DFT results

Formula & Symmetry & Case & Functional & Remark & Result & lab value \\
\hline
MoCrC2 & P-3m1, no. 164 & - & r2SCAN meta-GGA & - & density of states within about 0.2 eV of the Fermi energy 0.423 states/eV per atom; avg. Fermi velocity v_F 3.106 10⁵ m/s & - \\
(111)-oriented face-centered cubic Au surface & - & 18.8 Å slab & PBE+D3(BJ) & - & workfunction 5.20 eV & work function = 5.5 eV ((111) face, two-photon photoemission) \\
orthorhombic B$_4$N$_3$As & #25 & Zn incorporated on the B sublattice (next to 3 N), 1 in 16 & revTPSS & doubtful: it includes the strain energy of another functional's geometry & substitutional energy 1.89 eV & - \\
CoNi3Si2 & P21/m & - & DFT (PBEsol) & - & density of states within about 0.4 eV of the Fermi energy 0.507 states/eV per atom & - \\